Computed values

NiAl2 [Fm-3m] | r²SCAN (remark: without LO-TO splitting) | highest zone-center phonon frequency 319 cm⁻¹
anti-CdI2-type Ti₂O, +2% [11̄00] uniaxial strain | HISS (remark: without LO-TO splitting) | highest zone-center phonon frequency 508 cm⁻¹
MgAgP [P4/nmm, no. 129] | PBEsol (remark: without LO-TO splitting) | highest zone-center phonon frequency 331 cm⁻¹
Ag₅BrI₄ [I4/mmm, no. 139], (110) plane strained biaxially by -2% | r²SCAN (remark: without LO-TO splitting) | highest zone-center phonon frequency 132 cm⁻¹
Sn₃Ge₂Te₁₀ [P3̄m1, no. 164] | r2SCAN+rVV10 (remark: doubtful: it relaxed to a cell whose proportions differ from the given one's by over 8%; without LO-TO splitting) | highest zone-center phonon frequency 184 cm⁻¹
Zr₂Ti₂GeSi [P4mm, no. 99], (001) plane strained biaxially by +2% | PBEsol (remark: without LO-TO splitting) | highest zone-center phonon frequency 342 cm⁻¹
YTiAl₄ [F4̄3m, no. 216] | HSE06 (remark: without LO-TO splitting) | highest zone-center phonon frequency 470 cm⁻¹
Ge₂SnS₂Te [P3m1, no. 156] | PBEsol (remark: without LO-TO splitting) | highest zone-center phonon frequency 241 cm⁻¹
La₂CuSbS₅ [Ima2, no. 46] | r²SCAN (remark: without LO-TO splitting) | highest zone-center phonon frequency 347 cm⁻¹
La₄Cu₂O [I4/mmm, no. 139] | PBEsol (remark: without LO-TO splitting) | highest zone-center phonon frequency 354 cm⁻¹
Mg3BN3 [P63/mmc], +0.75% biaxial strain in the (0001) plane | r²SCAN (remark: without LO-TO splitting) | highest zone-center phonon frequency 1843 cm⁻¹
B7NAs6 [R3] | PBEsol (remark: without LO-TO splitting) | highest zone-center phonon frequency 811 cm⁻¹
Ga₄PAsSb₂ [R3m, no. 160], 6 GPa | PBEsol (remark: without LO-TO splitting) | highest zone-center phonon frequency 377 cm⁻¹
LiRhIn₂ [Fm3̄m, no. 225] | PBEsol (remark: without LO-TO splitting) | highest zone-center phonon frequency 341 cm⁻¹
Rb2HfBr4I2 [C2/m] | PBEsol (remark: without LO-TO splitting) | highest zone-center phonon frequency 196 cm⁻¹
RhNi₂Ag₃ [P4/mmm, no. 123] | PBEsol (remark: without LO-TO splitting) | highest zone-center phonon frequency 239 cm⁻¹
HfZr₂SiO₈ [P4̄2m, no. 111], keeping the HfZr₂TiO₈ lattice | PBEsol (remark: without LO-TO splitting) | highest zone-center phonon frequency 780 cm⁻¹
Z-phase NbCrN, +3% shear, axes [100] and [001] | r²SCAN (remark: without LO-TO splitting) | highest zone-center phonon frequency 576 cm⁻¹
ferroelectric LiNbO3 [R3c], +1% biaxial strain in the (0001) plane | PBEsol (remark: without LO-TO splitting) | highest zone-center phonon frequency 872 cm⁻¹ [measured: unstrained LiNbO3 (R-3): highest zone-centre phonon 738 cm⁻¹ (powder, Raman scattering)]
Al₃GaInN₅ [Imm2, no. 44], keeping the Sc₃GaInN₅ lattice | r²SCAN (remark: without LO-TO splitting) | highest zone-center phonon frequency 640 cm⁻¹
ZrTi2VGe2 [P4mm] | PBEsol (remark: without LO-TO splitting) | highest zone-center phonon frequency 354 cm⁻¹
In₆NP₄As [R3, no. 146], (0001) plane strained biaxially by +2% | GFN1-xTB (tight binding) (remark: without LO-TO splitting) | highest zone-center phonon frequency 372 cm⁻¹
Ga₃AlBP₅ [R3m, no. 160], -1.5% [112̄0] uniaxial strain | r²SCAN (remark: without LO-TO splitting) | highest zone-center phonon frequency 709 cm⁻¹
Au₅Ge [C2/m, no. 12] | HSE06 (remark: doubtful: it relaxed to a cell whose proportions differ from the given one's by over 8%; without LO-TO splitting) | highest zone-center phonon frequency 159 cm⁻¹
Cs₂KRbS₂ [P4̄m2, no. 115] | PBEsol (remark: without LO-TO splitting) | highest zone-center phonon frequency 178 cm⁻¹
Y₅Co₄Cu [P4/mmm, no. 123], keeping the Sc₅Co₄Cu lattice | PBEsol (remark: without LO-TO splitting) | highest zone-center phonon frequency 252 cm⁻¹
Ga3AlN4 [R3m], +0.8% uniaxial strain along [11-20] | GFN1-xTB (tight binding) (remark: without LO-TO splitting) | highest zone-center phonon frequency 526 cm⁻¹
Ti₃InB [Pm3̄m, no. 221] | PBEsol (remark: without LO-TO splitting) | highest zone-center phonon frequency 688 cm⁻¹
ZnGe2O5 [C2/c] | SevenNet-0 (machine-learned potential) (remark: without LO-TO splitting) | highest zone-center phonon frequency 817 cm⁻¹
RuPdGe2 [P4/mmm] | MACE-MPA-0 (machine-learned potential) (remark: without LO-TO splitting) | highest zone-center phonon frequency 199 cm⁻¹
NaAuF₄ [I4/mcm, no. 140] | PBEsol (remark: without LO-TO splitting) | highest zone-center phonon frequency 572 cm⁻¹
YAlCO [P6₃mc, no. 186] | r²SCAN (remark: without LO-TO splitting) | highest zone-center phonon frequency 797 cm⁻¹